formula	symmetry	case	method	result	experiment
tetradymite-type Sb2SeTe2	-	-	HSE06	calculated max. energy gap near EF 0.467 eV; calculated gap between the highest occupied and lowest unoccupied levels 0.467 eV	band gap 0.34 eV (296 K, optical transmission)
Bi2Ge3O9	P63/m	Sc dopant on a Bi site (Sc_Bi), 1 in 4	M06-2X	calculated max. energy gap near EF 7.496 eV; calculated gap between the highest occupied and lowest unoccupied levels 7.496 eV	-
Mg3MnN3	Cmcm	-	HSE06	calculated max. energy gap near EF 1.704 eV; calculated gap between the highest occupied and lowest unoccupied levels 1.704 eV; largest single-site spin moment (m_max) 1.844 μ_B	-
Li4HF3	Pm-3m	O dopant on a F site (O_F), 1 in 12	LDA	calculated max. energy gap near EF 6.257 eV; calculated gap between the highest occupied and lowest unoccupied levels 0.000 eV	-